r2SCAN gives tetragonal lead bismuth tantalum oxide Pb₂BiTaO₆ in P4/mmm (at a pressure of 9 GPa) a volume per atom of 14.3 Å³ per atom.

revPBE gives rhombohedral yttrium iron oxide YFeO₃ in R3c (remark: doubtful) a hole effective mass (harmonic mean over directions) of 2.246 m₀.

Experimentally, NaI (Fm-3m) has a volume of 33.90 Å³/atom (diffraction). PBE gives B2 NaI a volume per atom of 33.5 Å³ per atom.

When ZrO2 (phase not stated) is measured, the band gap is 5.8 eV (indirect). HSE06@PBE gives anatase-type ZrO₂ a calculated energy gap of 5.86 eV.

LDA gives YCuCoP2 in I-4m2 (-3% uniaxial strain along [001]) a volume per atom of 13.5 Å³ per atom.

PBE+U gives orthorhombic sodium nickel titanium oxide NaNiTi₂O₆ in C222 a volume per atom of 17.9 Å³ per atom.

LDA predicts that MnSe2 in Pa-3 (no spin) (remark: doubtful) has a mean density of states in a window of roughly ±0.4 eV centred on EF of 1.320 states/eV per atom.

PBE gives orthorhombic Ag-Cu-Ni-Sn compound AgCu₃Ni₂Sn₂ in Amm2 (at a pressure of 4 GPa) a mean density of states in a window of roughly ±0.2 eV centred on EF of 0.441 states/eV per atom.

Experimentally, BaSnO3 (Pm-3m) has an electronic permittivity of 3.39 (cubic perovskite, single crystal). PBEsol predicts that cubic BaSnO₃ (initial space group: Pm-3m) (remark: doubtful) has a ⟨ε∞⟩ of 5.116.

PBEsol predicts that trigonal GaAlBN₃ in P3m1 (at a pressure of 10 GPa) has a me* of 0.40 m₀.

PBEsol gives rhombohedral sodium bismuth sulfide NaBiS₂ in R3̄m (+1% uniaxial strain parallel to [112̄0]) a c-axis lattice parameter of 20.11 Å, a density ρ of 5.215 g/cm^3, a ⟨dNN⟩ of 2.841 Å, a shortest center-to-vertex distance in the S coordination polyhedron of 2.820 Å, a longest S bond length in the first coordination shell of 2.916 Å and an average lateral strain of -0.287 %.

WC predicts that Pb2NbSnO6 in I4/m has a formation enthalpy of -1.85 eV per atom.

When unstrained SiC (51-layer polytype, R3m) is measured, the volume is 10.34 Å³/atom (diffraction). LDA predicts that 4H-SiC (-1% equibiaxial strain in (0001)) has a volume per atom of 9.9 Å³ per atom.

PBEsol predicts that wurtzite MgTe has a relative energy vs. the sphalerite-type polymorph of -1.75 meV atom⁻¹.

Measurements on AlAs (F-43m) find a volume of 22.67 Å³/atom (diffraction). PET-MAD-S 1.6 (machine-learned potential) predicts that wurtzite AlAs in P63mc has a volume per atom of 23.0 Å³ per atom.

GW (G0W0@LDA) predicts that trigonal zirconium platinum sulfide ZrPtS₄ in P3m1 has a calculated direct gap Eg,dir of 1.816 eV.

revPBE predicts that a nanosheet of SnSb₂S₂Te₂ (remark: doubtful: the k-points may have missed a band edge, or a crossing of bands) has an IP of 5.07 eV.

MACE-MPA-0 (machine-learned potential) gives orthorhombic W₃SeO₁₂ in Pmmm a volume per atom of 13.9 Å³ per atom.

PET-MAD-S 1.6+D3(BJ) (machine-learned potential) predicts that hexagonal potassium lithium sulfide K₅LiS₃ in P6̄2m has a volume per atom of 30.3 Å³ per atom.

PBE predicts that monoclinic Hf-Nb compound HfNb in P2₁/m has a mean density of states in a window of roughly ±0.2 eV centred on EF of 1.376 states/eV per atom and an avg. Fermi velocity vF of 2.829 10⁵ m/s.

PBE predicts that hexagonal sodium cobalt germanide NaCo₃Ge₂ in P6/mmm has a formation enthalpy of -0.02 eV per atom.

PBE predicts that monoclinic rhenium tantalum arsenide ReTaAs₃ in Cm (+1% equibiaxial strain in (100)) has a mean density of states in a window of roughly ±0.2 eV centred on EF of 0.365 states/eV per atom.

SevenNet-0 (machine-learned potential) gives rhombohedral sodium palladium antimonide NaPd₄Sb₂ in R3̄m a formation enthalpy of -0.46 eV per atom.

HSE06 gives orthorhombic lanthanum scandium aluminum oxide LaSc₂AlO₆ in Pmn2₁ a calculated direct gap Eg,dir of 5.357 eV.